According to HSE06, monoclinic tristrontium tungstate (C2/m) has a theoretical band gap of 4.44 eV.
At the r2SCAN level, orthorhombic CsCuSe (Cmcm) shows a hole mass (harmonic mean over directions) of 0.598 m_e, a shear modulus (Hill average) of 5.90 GPa, a Young's modulus (Hill average) of 15.74 GPa, a Poisson's ratio (Hill average) of 0.334 and a longitudinal speed of sound in a polycrystal of 2.393 km/s.
According to optB86b-vdW, tetragonal PdAg4Zn4 (I4/mmm) has a volume of 15.5 Å³/atom.
At the evGW0@r²SCAN level, monoclinic Ag2CdSnSTe3 (Cm) (Cm configuration, 50% heteroatomic pairs) shows a theoretical band gap of 0.54 eV.
According to PBEsol, trigonal AgNi2InSb (P3m1) has a lowest optical phonon at the zone centre (negative if imaginary) of 88.88 cm⁻¹.
At the LDA level, triclinic C12H12N2S2 (P-1) (under 3 GPa) shows a mean electron effective mass of 0.95 m_e.
At the r2SCAN level, monoclinic In2Sc3AlN6 (Pm) shows a hole mass (harmonic mean over directions) of 0.442 m_e, a shear modulus (Hill average) of 130.2 GPa, a Young's modulus (Hill average) of 323.4 GPa, a Poisson's ratio (Hill average) of 0.242 and a longitudinal speed of sound in a polycrystal of 8.127 km/s.
According to rVV10, C7H7NO3S (P-1) (at 4 GPa) has a theoretical smallest direct gap of 1.447 eV.
According to LDA, tetragonal ordered Mg0.6Hg0.4Se (I-4m2) (+1.5% (001) biaxial strain) has a theoretical smallest direct gap of 0.665 eV.
As measured, MnPt3 (Pm-3m) has a net moment of 1.01 μB/atom (give or take 0.08, on a bulk sample). At the AM05 level, hexagonal MnPt3 (P63/mmc) shows a net magnetic moment of 1.06 μB/atom.
According to LDA, trigonal CoCu (P-3m1) (remark: doubtful: it includes the strain energy of another functional's geometry) has a formation energy of 0.23 eV/atom.
According to MS-PBEl, cubic InAlS3 (Pm-3m) has a theoretical band gap of 0.00 eV.
At the HSE06+D3 level, monoclinic C2N4O4Te3 (C2/c) shows a volume of 18.9 Å³/atom.
At the LAK level, orthorhombic V8Al (Immm) shows a density of states within about 0.2 eV of the Fermi level of 1.236 states/eV per atom.
In experiments on FeWO4 (P2/c), the ordered moment is 4.75 μB (for Fe, 30 K, neutron powder diffraction). At the HSEsol level, ferberite (FeWO4) (P2/c) shows a largest spin moment on one atom of 3.668 μB.
According to PBEsol, rhombohedral CoPd5 (R32) (-2% (0001) biaxial strain) has a density of states within about 0.2 eV of the Fermi level of 1.251 states/eV per atom, a spin polarisation near the Fermi level of -62.37 %, a largest spin moment on one atom of 2.236 μB, an energy relative to the unstrained cell of 13.48 meV/atom and a mean in-plane stress, positive in tension of -8.209 GPa.